Calculated properties

## ordered Hf0.4Zr0.6O2 in R-3m, #166, at 4 GPa
TPSS results
atomic volume: 10.8 A^3/atom

## Ir3Ag in Cmmm, #65, on the lattice of Pt3Ag
GGA-PBEsol results
density of states within about 0.2 eV of the Fermi energy: 1.648 states/eV per atom
average electron speed at the Fermi level: 3.055 10⁵ m/s

## beta-LiPb in Pm-3m, #221
GGA-PBEsol results
atomic volume: 21.6 A^3/atom
observed: volume 21.84 Å³/atom (diffraction)

## Cs2PbSe3 in C2/m, #12
MACE-MPA-0+D3(BJ) (machine-learned potential) results
enthalpy of formation: -0.80 eV per atom

## InGa2N3 in Cm, #8, +2% biaxial strain in the (100) plane
GGA-PBE results
average electron effective mass: 0.05 m0

## Ni2GeSi in Pmc21, +4.5% shear strain between [010] and [001]
RPBE results
density of states within about 0.2 eV of the Fermi energy: 0.321 states/eV per atom
total energy per atom referenced to zero strain: 8.883 meV per atom
stress in shear: 4.810 GPa

## GeSiO4 in Cc, -0.8% biaxial strain in the (001) plane
GGA-PBE results
lattice parameter a: 5.077 Å
b lattice parameter: 8.809 Å
length of lattice vector c: 8.528 Å
ρ: 2.870 g/cm3
minimum first-shell distance around O: 1.635 Å
(001) out-of-plane strain: 0.194 %

## WPO5 in P4/nmm, #129
MACE-MPA-0 (machine-learned potential) results
polycrystalline shear modulus in the Voigt-Reuss-Hill approximation: 52.41 GPa
VRH Young's modulus: 135.4 GPa
ν_H: 0.291
isotropic aggregate V_P: 5.556 km/s
isotropic aggregate V_S: 3.014 km/s
θ_D from the mean sound velocity: 435.8 K

## CoPdNi2 in Pmm2
EAM (force field) results
lowest optical-branch frequency at the BZ center (negative for an imaginary mode): 105.3 cm-1

## RuNi3Si8 in P4/mmm, #123
PW91 results
calculated band gap: 0.00 eV

## Hf2ZrMoN4 in P4mm, #99, at 6 GPa
r²SCAN results
density of states within about 0.2 eV of the Fermi energy: 0.414 states/eV per atom

## FeB in Pnma, #62, +2% biaxial strain in the (010) plane, other dimensions held
GGA-PBEsol results
magnetization M: 0.58 Bohr magnetons per atom
observed: unstrained FeB (beta-FeB type, Pnma): saturation moment per atom 0.55 μB (4 K, magnetometry)

## Fe7Co in Im-3m, #229, -2% biaxial strain in the (001) plane
GGA-PBEsol results
atomic volume: 10.7 A^3/atom

## B20 PtAl in P213
r²SCAN results
atomic volume: 14.5 A^3/atom

## CdMn4S5 in R-3m, #166
PW91 results
magnetization M: 1.75 Bohr magnetons per atom

## InAlO3 in C2/m, #12, at 4 GPa
GGA-PBE results
calculated band gap: 2.52 eV